AM05 predicts that monoclinic YSc<sub>4</sub>InN<sub>6</sub> (yttrium scandium indium nitride) (space group No. 8) has a calculated minimum vertical band gap of 0.468 eV.
PBE0@PBE gives a 2D form of Al<sub>2</sub>SeTe (under an in-plane biaxial strain of +1%) a calculated minimum vertical band gap of 3.169 eV.
LAK gives Ca2PbZrO6 (space group Fm-3m) a calculated minimum vertical band gap of 3.311 eV.
PBE predicts that tetragonal La<sub>2</sub>Na<sub>2</sub>O<sub>10</sub>Si<sub>3</sub> (space group No. 139) has a calculated minimum vertical band gap of 3.453 eV.
HSE06@PBE gives spinel CdLu<sub>2</sub>S<sub>4</sub> ((001) in-plane biaxial strain of +1.6%, no out-of-plane cell relaxation) a calculated minimum vertical band gap of 2.166 eV. Measurements on unstrained CdLu2S4 (Fd-3m) find a band gap of 2.5 eV (powder, 300 K, optical).
HSE06@PBE gives monoclinic Ga<sub>3</sub>AlN<sub>4</sub> (gallium aluminum nitride) (space group No. 6) (under biaxial strain of -3% in the (001) plane) a calculated minimum vertical band gap of 3.966 eV. Experiment gives Ga3AlN4 (alloy, P63mc) a band gap of 3.95 eV (film, 106 nm, 300 K, spectroscopic ellipsometry).
GLLB-SC predicts that anatase-type O<sub>2</sub>Zr has a calculated minimum vertical band gap of 7.296 eV. As measured, O2Zr (monoclinic, P21/c) has a smallest direct gap of 5.3 eV (electron energy loss spectroscopy).
PBE gives monoclinic AgAsHgS<sub>3</sub> (space group No. 9) (under biaxial strain of +0.5% in the (001) plane) a calculated minimum vertical band gap of 1.281 eV. As measured, unstrained AgAsHgS3 (Cc) has a band gap of 1.9 eV (powder).
HSE06 predicts that tetragonal GaAl<sub>4</sub>P<sub>5</sub> (gallium aluminum phosphide) (space group No. 119) (under biaxial strain of -0.5% in the (001) plane) has a calculated minimum vertical band gap of 2.479 eV.
LDA predicts that 4H-Si has a calculated minimum vertical band gap of 1.310 eV. When Si (Fd-3m) is measured, the smallest direct gap is 3.4 eV (298 K, at Γ).
PBE gives trigonal Cd<sub>2</sub>ZnSe<sub>3</sub> (cadmium zinc selenide) (space group No. 156) (under biaxial strain of -1.5% in the (11-20) plane) a calculated minimum vertical band gap of 0.674 eV. As measured, unstrained Cd2ZnSe3 (alloy, P63mc) has a band gap of 1.99 eV (295 K, photoluminescence).
revPBE gives rocksalt CaS a calculated minimum vertical band gap of 3.273 eV. In the lab, it shows a smallest direct gap of 5.3 eV.
PBE0@PBE gives delta-AlH<sub>3</sub>O<sub>3</sub> (under biaxial strain of +1% in the (001) plane) a calculated minimum vertical band gap of 8.253 eV.
LDA predicts that orthorhombic Cd<sub>3</sub>Sn<sub>5</sub>O<sub>8</sub> (cadmium tin oxide) (space group No. 44) has a calculated minimum vertical band gap of 0.333 eV.
HSE06 gives zinc-blende ZnSe (space group F-43m) a calculated minimum vertical band gap of 2.277 eV. Measurements on ZnSe (F-43m) find a band gap of 2.8 eV (bulk).
PBEsol gives tetragonal Ba<sub>2</sub>InTaO<sub>6</sub> (barium indium tantalum oxide) (space group No. 123) a calculated minimum vertical band gap of 1.983 eV.